DFT results

When inverse Heusler Mn2NiGa (F-43m) is calculated with r²SCAN, the magnetization M is 0.10 μB per atom.
When CaBe2Ge2-type Ir2GdSi2 is calculated with r²SCAN, the volume is 16.7 Å3/atom.
We ran HSE on Pb2O3 (lead sesquioxide) (P21/c, no. 14) and found that its calculated smallest direct gap is 2.17 eV.
When MnNiTe2 (P-3m1, no. 164) is calculated with r²SCAN, the largest site-resolved magnetic moment is 4.22 Bohr magnetons, the saturation magnetisation μ_0M_s is 0.40 T, the modulus of the electron spin polarization P(E_F) is 91 % and the magnetic energy difference ΔE = E_other − E_FM (lowest-energy other order) is 65 meV per magnetic atom.
When Ni4Hf3Si4 (Immm, no. 71) is calculated with GGA-PBE, the volume is 14.2 Å3/atom.
When La2GeI2 (R-3m, no. 166) is calculated with r2SCAN+rVV10, the magnetization M is 0.00 μB per atom.
We ran r2SCAN+rVV10 on Cl6O8F4 (P-1, no. 2) and found that its formation energy is -0.29 eV/atom.
When ZrGa2MgN4 (P-3m1, no. 164) is calculated with HSE, the calculated smallest direct gap is 2.33 eV.
We ran r²SCAN on Sc7Cl10 (heptascandium decachloride) (Cm, no. 8) and found that its volume is 24.7 Å3/atom. As measured, Sc7Cl10 (C2/m) has a volume of 23.71 Å³/atom (diffraction).
We ran r²SCAN on Th2AsP2 (P4/nmm) and found that its formation energy is -1.45 eV/atom.
When CrO(OH) (chromium oxyhydroxide) (Cmc21, no. 36) is calculated with r2SCAN+U+rVV10, the theoretical density is 4.01 g/cc and the formation energy ΔE_cp relative to the most competing phases is 21 meV per atom. Measurements on CrO(OH) (bracewellite, Pnma) find a density of 4.47 g/cm³ (single crystal).
When InKO2 (I-42d, no. 122) (compare: structure) is calculated with GGA-PBE, the volume per atom (PBE) is 18.89 Å3/atom and the energy of formation calculated with the PBE functional is -1.505 eV/atom.